a (100)-oriented Ag2CuIn surface (space group I-4m2) (film thickness 8.1 Å) was studied in PBE+D3 (remark: doubtful), where its near-Fermi-level density of states (DOS, window half-width ≈ 0.2 eV) equals 0.318 states/eV per atom.
Within DFT (LDA), the (100) surface of Ni2TlS2 (space group I4/mmm) (7.4 Å film) is found to have a near-Fermi-level density of states (DOS, window half-width ≈ 0.2 eV) of 1.003 states/eV per atom.
tetragonal iron hemiboride (space group I4/mcm) was studied in r2SCAN+rVV10, where its near-Fermi-level density of states (DOS, window half-width ≈ 0.2 eV) equals 0.493 states/eV per atom, its spin polarization near EF equals -37.94 % and its largest local magnetic moment (spin contribution) equals 2.334 Bohr magnetons. Measurements on Fe2B (I4/mcm) find an ordered moment of 1.9 μB (tetragonal CuAl2-type, for Fe).
Within DFT-PBEsol, a (010)-oriented TiHf2NbC4 surface (space group C2/m) (film thickness 4.8 Å) is found to have a near-Fermi-level density of states (DOS, window half-width ≈ 0.2 eV) of 0.477 states/eV per atom.
Within DFT-PBE, a sheet of CdI2-type iron dibromide (space group P-3m1) (4-layer stack) is found to have a near-Fermi-level density of states (DOS, window half-width ≈ 0.2 eV) of 1.056 states/eV per atom, a spin polarization near EF of -100 % and a largest local magnetic moment (spin contribution) of 3.363 Bohr magnetons.
The (001) surface of WMo2 (space group Fmmm) (13.3 Å film) was studied in DFT (LDA), where its near-Fermi-level density of states (DOS, window half-width ≈ 0.2 eV) equals 0.757 states/eV per atom.
The (11-20) surface of ScAuGe (space group P63mc) (4.3 Å film) was studied in rev-vdW-DF2, where its near-Fermi-level density of states (DOS, window half-width ≈ 0.2 eV) equals 0.489 states/eV per atom.
Within WC, a (001)-oriented Pt2Mo-type VNi2 surface (space group Immm) (film thickness 7.5 Å) is found to have a near-Fermi-level density of states (DOS, window half-width ≈ 0.2 eV) of 1.419 states/eV per atom.
a (010)-oriented ordered Sn0.5Ge0.25Si0.25 surface (space group Cm) (film thickness 5.5 Å) was studied in DFT-PBEsol (remark: doubtful), where its near-Fermi-level density of states (DOS, window half-width ≈ 0.2 eV) equals 0.486 states/eV per atom.
a (11-20)-oriented WC-type molybdenum mononitride surface (space group P-6m2) (film thickness 8.5 Å) was studied in DFT (LDA), where its near-Fermi-level density of states (DOS, window half-width ≈ 0.2 eV) equals 0.627 states/eV per atom.
A (001) film of TaW2 (~14 Å slab cut parallel to {110} of the cubic parent structure, with Re occupying the outermost W sites) was studied in DFT-PBEsol, where its near-Fermi-level density of states (DOS, window half-width ≈ 0.2 eV) equals 0.632 states/eV per atom.
Within DFT-PBE, ordered W0.25Mo0.75 (space group Immm) is found to have a near-Fermi-level density of states (DOS, window half-width ≈ 0.2 eV) of 0.557 states/eV per atom and an average electron speed at the Fermi level of 7.317 10⁵ m/s.
Within LDA (VWN), a (001) film of ScSb (about 12 Å thick, with Gd for the outermost Sc) is found to have a near-Fermi-level density of states (DOS, window half-width ≈ 0.2 eV) of 0.206 states/eV per atom, a spin polarization near EF of 1.90 % and a largest local magnetic moment (spin contribution) of 6.940 Bohr magnetons.
Within DFT-PBEsol, tetrapalladium sulfide (space group P-42_1c) is found to have a near-Fermi-level density of states (DOS, window half-width ≈ 0.2 eV) of 0.517 states/eV per atom.
Within DFT-PBEsol, a sheet of VSn2S2Se4 (space group C2/m) (1L nanosheet) is found to have a near-Fermi-level density of states (DOS, window half-width ≈ 0.2 eV) of 0.540 states/eV per atom, a spin polarization near EF of 62.14 % and a largest local magnetic moment (spin contribution) of 1.249 Bohr magnetons.
Within PBE+D3(BJ), SnGe (space group R-3m) (remark: doubtful) is found to have a near-Fermi-level density of states (DOS, window half-width ≈ 0.2 eV) of 0.036 states/eV per atom.
Within PBE+D3(BJ), a sheet of YCI (space group C2/m) (2-layer stack) is found to have a near-Fermi-level density of states (DOS, window half-width ≈ 0.2 eV) of 0.283 states/eV per atom.
Within DFT-r2SCAN, the (11-20) surface of La2Ni2I (space group P-6m2) (8.1 Å film) is found to have a near-Fermi-level density of states (DOS, window half-width ≈ 0.2 eV) of 1.090 states/eV per atom.
C54 titanium digermanide (space group Fddd) was studied in revPBE, where its near-Fermi-level density of states (DOS, window half-width ≈ 0.2 eV) equals 0.344 states/eV per atom.
Within DFT (LDA), CuPt-ordered In0.5Ga0.5Sb (space group R3m) (remark: doubtful) is found to have a near-Fermi-level density of states (DOS, window half-width ≈ 0.2 eV) of 0.027 states/eV per atom.
Within DFT-PBEsol, Mn2RuGe (space group Ama2) (remark: doubtful) is found to have a near-Fermi-level density of states (DOS, window half-width ≈ 0.2 eV) of 0.526 states/eV per atom, a spin polarization near EF of 81.31 % and a largest local magnetic moment (spin contribution) of 2.792 Bohr magnetons.
a (110)-oriented Li3Au surface (space group Fm-3m) (film thickness 8.8 Å) was studied in DFT-PBEsol, where its near-Fermi-level density of states (DOS, window half-width ≈ 0.2 eV) equals 0.390 states/eV per atom.
The (10-10) surface of Ni6Ge2P (space group P-62m) (21.2 Å film) was studied in DFT-r2SCAN, where its near-Fermi-level density of states (DOS, window half-width ≈ 0.2 eV) equals 0.309 states/eV per atom.
Within DFT-PBE, a (010)-oriented Ni3AgZn4 surface (space group Cmmm) (film thickness 12.0 Å) is found to have a near-Fermi-level density of states (DOS, window half-width ≈ 0.2 eV) of 0.426 states/eV per atom.
Within DFT-PBE, a (110) film of ScAg (about 7 Å thick) is found to have a near-Fermi-level density of states (DOS, window half-width ≈ 0.2 eV) of 1.227 states/eV per atom.
LiAg (space group R-3m) was studied in DFT-PBE, where its near-Fermi-level density of states (DOS, window half-width ≈ 0.2 eV) equals 0.330 states/eV per atom and its average electron speed at the Fermi level equals 10.14 10⁵ m/s.
ordered InP0.5Sb0.5 (space group R-3m) was studied in DFT-PBE, where its near-Fermi-level density of states (DOS, window half-width ≈ 0.2 eV) equals 0.489 states/eV per atom and its average electron speed at the Fermi level equals 7.848 10⁵ m/s.
a (100)-oriented Ga3NSb2 surface (space group I-4m2) (film thickness 7.8 Å) was studied in DFT-PBEsol, where its near-Fermi-level density of states (DOS, window half-width ≈ 0.2 eV) equals 0.170 states/eV per atom.
The (311) surface of Nb (space group Im-3m) (4.5 Å film) was studied in PW91, where its near-Fermi-level density of states (DOS, window half-width ≈ 0.2 eV) equals 1.307 states/eV per atom.
Within DFT-PBE, a (11-20)-oriented CoNi2Si6 surface (space group P-3m1) (film thickness 3.8 Å) (remark: doubtful) is found to have a near-Fermi-level density of states (DOS, window half-width ≈ 0.2 eV) of 0.456 states/eV per atom.
Within DFT-PBEsol, a (110)-oriented PbBi surface (space group P4/mmm) (film thickness 10.0 Å) (remark: doubtful: the k-mesh, or the interpolation on it, may be too coarse) is found to have a near-Fermi-level density of states (DOS, window half-width ≈ 0.2 eV) of 0.626 states/eV per atom.
Within optB88-vdW, IrCoGeSi (space group P2_1) is found to have a near-Fermi-level density of states (DOS, window half-width ≈ 0.2 eV) of 0.352 states/eV per atom.